Formula & Symmetry & Case & experimental value & Method & Remark & Result \\
\hline
beta-BiI & C2/m, monoclinic & (001) biaxial strain, ε = +1.5% & BiI (C2/m): electron mass 0.15 m_e (2.6e+18 carriers per cm³, in the basal plane, Shubnikov-de Haas cyclotron mass) & revPBE+D3 & - & m$_e$* 0.20 m₀ \\
Zn$_2$CaP$_2$ & P$\bar{3}$m1, trigonal & -3% uniaxial deformation along [0001] & - & PBEsol+D3(BJ) & - & elastic strain energy 6.715 meV/atom; axial stress under uniaxial loading (tensile positive) -3.836 GPa \\
Te & Pm$\bar{3}$m, cubic & - & - & PBE+D3(BJ) & - & DOS within ~0.4 eV of E$_F$ 0.573 states/eV per atom; relative total energy (P3121 phase taken as zero) 21.52 meV/atom \\
wurtzite GaP & P6$_3$mc, hexagonal & - & GaP (P63mc): band gap 2.19 eV (nanostructure, film, 10 K, photoluminescence excitation) & WC & - & theoretical energy gap 1.17 eV \\
anatase (TiO$_2$) & - & (001) biaxial strain, ε = -1% & unstrained TiO2 (I41/amd): volume 12.01 Å³/atom (diffraction) & DFT (LDA) & - & V/N 11.1 Å3/atom \\
CoPt2Cu & Pmmm & - & - & MACE-MPA-0 (machine-learned potential) & - & V/N 13.7 Å3/atom \\
MgCaF$_4$ & Cmmm, orthorhombic & - & - & GW (G0W0 from PBE) & - & theoretical smallest valence-to-conduction band gap at the same k-point 10.53 eV \\
In4TeSeS2 & #156 & - & - & DFT (LDA) & - & V/N 28.0 Å3/atom \\
PdK$_2$C$_2$ & P$\bar{3}$m1, trigonal & -2.25% (10$\bar{1}$0) biaxial strain, out-of-plane dimension fixed & - & DFT-PBE & - & elastic strain energy 12.91 meV/atom; mean biaxial stress (tension positive) -3.946 GPa \\
ScInTl$_2$F$_6$ & Fm$\bar{3}$m, cubic & - & - & DFT-PBEsol & - & V/N 18.5 Å3/atom \\
Ta$_4$AgLuO$_{12}$ & P$\bar{1}$, triclinic & - & - & DFT-PBEsol & doubtful & hole eff. mass (directional harmonic avg.) 1.772 m₀ \\
Ni$_7$PdGe$_4$Si$_4$ & Pm, monoclinic & +2.25% (001) biaxial strain, out-of-plane dimension fixed & - & rVV10 & - & DOS within ~0.4 eV of E$_F$ 0.348 states/eV per atom \\
ZnHgTe$_2$ & P3m1, trigonal & uniaxial ε_[0001] = +1.5%, ε$_⊥$ = 0 & - & DFT-PBEsol & - & mean distance to the closest neighbouring atom 2.702 angstrom; d$_{min}$(Hg–first shell) 2.800 angstrom; longest Hg–neighbour distance in the first coordination sphere 2.816 angstrom \\
TaVO5 & C2/m & +2% biaxial strain in the (001) plane & - & DFT-PBE & - & theoretical energy gap 1.48 eV \\
FeNiB2 & Amm2 & - & - & DFT-r2SCAN & - & net magnetic moment μ 0.33 μ_B/atom \\
W$_4$S$_3$Se$_5$ & P3m1, trigonal & (0001) biaxial strain, ε = +1% & - & revTPSS & - & m$_e$* 0.41 m₀ \\
Pd2Si & I4/mmm & - & - & DFT-PBE & - & softest optical mode frequency at q = 0 (negative if unstable) 154.6 cm-1 \\
In$_2$CaSi$_2$ & P4mm, tetragonal & +0.5% uniaxial deformation along [001] & - & PBE+D3(BJ) & - & V/N 27.5 Å3/atom \\
diamond (C) & - & - & shear modulus 536 GPa (diamond, Voigt average of single-crystal constants), Young's modulus 1000 GPa (diamond), C11 1040 GPa (diamond), C12 125 GPa (diamond, single crystal, 298 K, adiabatic), C44 577.4 GPa (cubic, 298 K) & DFT-PBE & - & VRH shear modulus G 517.9 GPa; E$_{VRH}$ 1113 GPa; second-order elastic constant C$_{11}$ 1050 GPa; second-order elastic constant C$_{12}$ 128.2 GPa; second-order elastic constant C$_{44}$ 559.6 GPa \\
NbTaLi$_2$O$_6$ & R$\bar{3}$, rhombohedral & -3.6% uniaxial deformation along [0001] & - & DFT-PBEsol & without LO-TO splitting & highest-frequency Γ mode without LO–TO splitting 906 cm-1 \\
ZnMgO$_2$ & Pmn2$_1$, orthorhombic & -3% uniaxial deformation along [010] & - & MACE-MPA-0 (machine-learned potential) & without LO-TO splitting & highest-frequency Γ mode without LO–TO splitting 523 cm-1 \\
1T-SnSe$_2$ & - & +2% (0001) biaxial strain, out-of-plane dimension fixed & SnSe2 (P-3m1): band gap 1.0 eV (n-type) & HSE06+D3(BJ) & - & theoretical energy gap 0.94 eV \\
monoclinic wolframite NbScO$_4$ & - & - & - & DFT-r2SCAN & - & m$_e$* 1.72 m₀ \\
Sr2TiNbO6 & P4/mmm & -1% biaxial strain in the (001) plane & - & DFT-PBE & - & a 3.967 angstrom; unit-cell edge length c 8.054 angstrom; density ρ 5.398 g/cm3; mean distance to the closest neighbouring atom 2.139 angstrom; d$_{min}$(Sr–first shell) 2.738 angstrom; longest Sr–neighbour distance in the first coordination sphere 2.918 angstrom \\
Sn & P6$_3$/mmc, hexagonal & - & Sn (I41/amd): volume 27.05 Å³/atom (diffraction) & GFN1-xTB (tight binding) & - & V/N 34.5 Å3/atom \\
CrW$_2$S$_6$O$_3$ & Cmmm, orthorhombic & - & - & DFT-PBEsol & - & density ρ 3.963 g/cm3; mean distance to the closest neighbouring atom 2.013 angstrom; a 8.557 angstrom; cell parameter along the b axis 17.36 angstrom; unit-cell edge length c 3.723 angstrom; average Cr-site bond length (2 nearest neighbors) 1.862 angstrom \\
MoSi$_3$C$_4$ & Cm, monoclinic & - & - & MACE-MPA-0 (machine-learned potential) & - & ΔE$_f$ 0.01 eV per atom \\
ZnNaP & P4/nmm, tetragonal & - & - & DFT-PBEsol & - & theoretical energy gap 0.85 eV \\
NbLaO$_4$ & P$\bar{4}$m2, tetragonal & - & NbLaO4 (C2/c): volume 13.85 Å³/atom (diffraction) & DFT-r2SCAN & - & V/N 12.6 Å3/atom \\
Cd$_3$ZnBe$_2$Se$_6$ & P1, triclinic & - & - & HSE06@PBE & - & theoretical smallest valence-to-conduction band gap at the same k-point 2.266 eV \\
CoRu & Pm, monoclinic & - & - & vdW-DF & - & DOS within ~0.2 eV of E$_F$ 1.364 states/eV per atom; spin polarisation in the vicinity of the Fermi level -9.03 %; highest spin moment of any atom 1.348 Bohr magnetons \\
HfTiSr$_2$O$_6$ & Amm2, orthorhombic & - & - & DFT-PBE & - & V/N 13.4 Å3/atom \\